crystal & symmetry & case & method & remark & result & measured \\
\hline
La2AuCu & Pm & - & DFT-LDA & - & formation energy -0.44 eV/atom & - \\
monoclinic Au₂HgS₃SiTe & Cm & +1.5% (001) biaxial strain & r²SCAN & without LO-TO splitting & highest zone-center phonon 506 cm-1 & - \\
cubic AuCaCuLa & F4̄3m & - & r²SCAN & - & formation energy -0.49 eV/atom & - \\
cubic MgPtSbZn & F4̄3m & in the LiMgPtSb lattice & r2SCAN+SOC & - & calculated band gap 0.00 eV & - \\
monoclinic nitrogen dioxide & P2₁/c & - & DD-RSH-CAM & - & calculated band gap 7.28 eV & - \\
orthorhombic Hf₃InTi & Imm2 & uniaxially strained by +1% along [100] & r²SCAN & - & volume 21.2 Å³/atom & - \\
orthorhombic GeO₈Si₂Ti & Immm & +0.8% (001) biaxial strain & rigid-ion Morse (force field) & - & volume 9.2 Å³/atom & - \\
tetragonal beryllium hydride (BeH₂) & I4̄2d & - & PBEsol on HSE06 bands + spin-orbit coupling & - & hole mobility at 300 K (in the basal plane) 72.62 cm²/(V s); hole mobility at 300 K (along c) 90.30 cm²/(V s); hole mobility at 300 K (along the stress) 72.62 cm²/(V s); hole mobility at 300 K (across the stress, on average) 81.46 cm²/(V s) & - \\
orthorhombic BeBr₂ClRb & Cmc2₁ & - & r²SCAN & - & mean distance from Br to its nearest neighbour 2.159 Å & - \\
monoclinic LaO₆Sr₂Ta & C2/m & - & r²SCAN & - & electron effective mass 0.80 m_e & - \\
rhombohedral Cu₂NiO₂ & R3̄m & - & HSE & doubtful: it relaxed to a cell whose proportions differ from the given one's by over 8% & formation energy -0.64 eV/atom & - \\
LaIr2Al3 & P6/mmm & - & GGA-PBEsol & - & resistivity times mean free path, ρλ (in the basal plane) 30.77 10⁻¹⁶ Ω m²; resistivity times mean free path, ρλ (along c) 7.259 10⁻¹⁶ Ω m²; Poisson's ratio (Hill average) 0.291; longitudinal speed of sound in a polycrystal 5.029 km/s; transverse speed of sound in a polycrystal 2.732 km/s; elastic Debye temperature 347.8 K & - \\
LuAlO3 & Imma & - & r2SCAN+D3(BJ)-ATM & - & volume 9.9 Å³/atom & - \\
2H-silver aluminate & - & -1% (0001) biaxial strain & r²SCAN & - & volume 10.8 Å³/atom & unstrained AgAlO2 (P63/mmc): volume = 11.09 Å³/atom (diffraction) \\
KMg2InSe2S2 & Fmm2 & - & HSE & - & hole mass (harmonic mean over directions) 1.147 m_e; highest zone-centre vibration of the computed cell 320.5 cm⁻¹ & - \\
monoclinic Al₄MoTi₃ & C2 & - & GGA-PBEsol & - & formation energy -0.29 eV/atom & - \\
orthorhombic Al₃LiTi₂ & Cmmm & - & GGA-PBEsol & - & volume 15.6 Å³/atom & - \\
orthorhombic Br₂Cl₂In₃O₄Sc & Fmm2 & - & DFT-LDA & - & formation energy -2.00 eV/atom & - \\
tetragonal H₅IrSr₂ & I4mm & uniaxially strained by +2.4% along [001] & GGA-PBEsol & - & volume 13.7 Å³/atom & - \\
scheelite zirconium germanate & - & +0.8% (100) biaxial strain & DFT-LDA & - & volume 10.4 Å³/atom & unstrained ZrGeO4 (I41/a): volume = 10.41 Å³/atom (diffraction) \\
half-Heusler AsIrTi & - & - & mBJ & - & calculated band gap 1.28 eV & - \\
In4GaP4As & I-4m2 & at 0.5 GPa & GFN1-xTB (tight binding) & - & volume 25.6 Å³/atom & - \\
chalcostibite CuSbS2 & Pnma & -1.5% biaxial strain in the (001) plane & PET-MAD-S 1.6 (machine-learned potential) & - & energy relative to the unstrained cell 2.826 meV/atom; mean in-plane stress, positive in tension -1.461 GPa & - \\
triclinic Cl₆PdS₂ & P1̄ & P = 2 GPa & HSE06+D3 & - & lattice constant a 4.220 Å; lattice constant b 6.586 Å; lattice constant c 7.979 Å; density 3.010 g/cm³; mean distance to the nearest neighbour 2.090 Å; shortest distance from Cl to its first shell of neighbours 1.987 Å & - \\
hexagonal AsCsZn & P6̄m2 & - & GGA-PBEsol & - & lowest optical phonon at the zone centre (negative if imaginary) 60.80 cm⁻¹ & - \\
cubic carbon (C) & Fd3̄m & - & G0W0+BSE & - & refractive index at 589 nm with excitons 2.460 & refractive index = 2.42 (diamond, at 514.5 nm) \\
tetragonal Ge₂NiPtTi₂ & P4̄m2 & - & r²SCAN & - & lowest optical phonon at the zone centre (negative if imaginary) 135.1 cm⁻¹; mean lattice thermal conductivity at 300 K 15.95 W/(m K); lattice thermal conductivity across the c axis at 300 K 17.08 W/(m K); lattice thermal conductivity along the c axis at 300 K 13.68 W/(m K); mean lattice thermal conductivity at 300 K with a single isotope of each element 16.87 W/(m K) & - \\
rhombohedral potassium hexafluorotantalate (KTaF₆) & R3̄ & - & DD-PBE0 & - & calculated smallest direct gap 13.80 eV & - \\
rhombohedral N₃Nb₂Ta & R32 & - & GGA-PBEsol & doubtful: differences from other cells or methods may come from unequal k-meshes, smearings or other settings & mean linear thermal expansion coefficient at 300 K 4.166 10⁻⁶/K; thermal expansion coefficient across the c axis at 300 K 4.253 10⁻⁶/K; thermal expansion coefficient along the c axis at 300 K 3.990 10⁻⁶/K; mean Grüneisen parameter at 300 K 1.518 & - \\
chalcopyrite BCuS₂ & - & +3% (110) biaxial strain & GGA-PBEsol & without LO-TO splitting & highest zone-center phonon 639 cm-1 & - \\
tetragonal Al₆AuCa & P4/mmm & - & r²SCAN & - & volume 19.8 Å³/atom & - \\
LaPd4Pt & Cmmm & - & HSE & - & formation energy -0.75 eV/atom & - \\